Simulation summary

Compound & Symmetry & Case & Functional & Remark & Result & experiment \\
\hline
CsLiTeO$_4$ & F-43m, No. 216 & - & DFT (PBEsol) & - & Poisson's ratio (Hill average) 0.354; longitudinal speed of sound in a polycrystal 3.597 km/s; transverse speed of sound in a polycrystal 1.708 km/s; elastic Debye temperature 203.8 K & - \\
CaZnO$_2$ & Pnma, No. 62 & - & DFT (PBEsol) & - & shear modulus (Hill average) 61.45 GPa; Young's modulus (Hill average) 156.0 GPa; highest zone-centre vibration of the computed cell 611.1 cm⁻¹; Poisson's ratio (Hill average) 0.269; longitudinal speed of sound in a polycrystal 6.325 km/s; transverse speed of sound in a polycrystal 3.555 km/s & - \\
TiSi$_3$C$_4$ & P3m1, No. 156 & ε_[1-100] = +0.8%, uniaxial & GAM & - & energy relative to the unstrained cell 0.766 meV/atom; uniaxial stress, positive in tension 3.105 GPa & - \\
hexagonal BN & - & uniaxial ε_[1-100] = +1.5%, ε$_⊥$ = 0 & QSGW & - & calculated band gap 6.80 eV & unstrained BN (hexagonal, P63/mmc): band gap = 6.4 eV (approximate) \\
InGaAl2N4 & R3m & - & rSCAN & - & volume 11.9 Å³/atom & - \\
Cs$_2$P$_2$SO$_5$ & Imm2, No. 44 & - & DFT (r2SCAN) & - & volume 23.8 Å³/atom & - \\
GaAl$_2$N$_3$ & P3m1, No. 156 & - & MS-PBEl & - & volume 10.9 Å³/atom & - \\
LaAlSeS & Pm, No. 6 & under biaxial strain of -0.8% in the (001) plane & DFT (PBEsol) & without LO-TO splitting & highest zone-center phonon frequency 319 cm-1 & - \\
bct Si & I4/mmm & - & DFT (r2SCAN) & - & volume 21.2 Å³/atom & Si (Fd-3m): volume = 20.02 Å³/atom (diffraction) \\
CuAu & P-3m1, No. 164 & - & DFT (PBEsol) & - & resistivity times mean free path, ρλ (in the basal plane) 7.291 10⁻¹⁶ Ω m²; resistivity times mean free path, ρλ (along c) 10.39 10⁻¹⁶ Ω m² & - \\
Ta$_3$Zr$_3$CN$_2$ & P3m1, No. 156 & - & PET-OMAD-S (machine-learned potential) & - & lowest optical phonon at the zone centre (negative if imaginary) 45.95 cm⁻¹ & - \\
SrCaSn$_2$Te$_3$S & Pm, No. 6 & - & vdW-DF2 & - & mean electron effective mass 0.29 m_e & - \\
Co$_2$NiGe$_2$ & R3m, No. 160 & at a pressure of 12 GPa & AM05 & - & density of states within about 0.2 eV of the Fermi level 0.477 states/eV per atom & - \\
LiAu$_5$Al & P4/mmm, No. 123 & - & DFT (PBEsol) & - & density of states within about 0.2 eV of the Fermi level 0.309 states/eV per atom & - \\
KZrO$_3$ & C2/m, No. 12 & - & DFT-LDA & - & formation energy -2.96 eV/atom & - \\
Nb$_3$Ru$_4$Cu & I4/mmm, No. 139 & - & DFT (PBEsol) & - & volume 14.7 Å³/atom & - \\
BaMg$_2$Cu$_2$ & I4/mmm, No. 139 & ε_[001] = +1.5%, uniaxial & DFT (PBEsol) & - & density of states within about 0.2 eV of the Fermi level 0.567 states/eV per atom; uniaxial stress, positive in tension 0.553 GPa & - \\
CdNi2Si2 & I4/mmm & - & PET-OMat-S (machine-learned potential) & - & elastic constant C11 154.3 GPa; elastic constant C12 85.47 GPa; elastic constant C13 108.5 GPa; elastic constant C33 189.6 GPa; elastic constant C44 -8.36 GPa & - \\
Ta$_2$NbRu$_6$Pt$_3$ & C2/m, No. 12 & at a pressure of 2 GPa & DFT (r2SCAN) & - & lattice constant a 9.451 Å; lattice constant b 5.530 Å; lattice constant c 6.731 Å; density 15.55 g/cm³; mean distance to the nearest neighbour 2.736 Å; shortest distance from Nb to its first shell of neighbours 2.738 Å & - \\
YBi2O4Br & P4/mmm & - & LAK & doubtful: it includes the strain energy of another functional's geometry & formation energy -2.25 eV/atom & - \\
MoCu$_2$Ag & P4/mmm, No. 123 & - & HISS+SOC & - & density of states within about 0.2 eV of the Fermi level 0.363 states/eV per atom; mean Fermi velocity 5.356 10⁵ m/s & - \\
Hf2MoPd & P4/mmm & - & hybrid DFT (HSE06) & - & formation energy -0.49 eV/atom & - \\
Ba$_2$LaTaO$_6$ & C2/m, No. 12 & at a pressure of 2.5 GPa & ωB97X & - & calculated band gap 10.26 eV & - \\
CuSnAsTe & R3m, No. 160 & - & MS-PBEl & - & volume 27.2 Å³/atom & - \\